DFT results

compound	space group	system	method	result	experimental value
InGaP2	P-4m2	on the lattice of InGaAs2	r²SCAN	elastic constant C33 85.91 GPa; elastic constant C44 47.24 GPa; Poisson's ratio (Hill average) 0.163; longitudinal speed of sound in a polycrystal 4.915 km/s; transverse speed of sound in a polycrystal 3.119 km/s; elastic Debye temperature 346.8 K	-
hexagonal GaN	-	-	PBEsol	elastic constant C33 383.3 GPa; elastic constant C44 92.10 GPa; Poisson's ratio (Hill average) 0.259; Vickers hardness (empirical estimate) 16.34 GPa; longitudinal speed of sound in a polycrystal 7.374 km/s; transverse speed of sound in a polycrystal 4.205 km/s	C33 398 GPa (wurtzite, single crystal, bulk), C44 105 GPa (298 K), Poisson's ratio 0.18 (single crystal, 298 K), Vickers hardness 12 GPa (295 K), longitudinal speed of sound 7.8 km/s (from the single-crystal elastic constants), transverse speed of sound 4.444 km/s (single crystal, average of measured single-crystal elastic constants)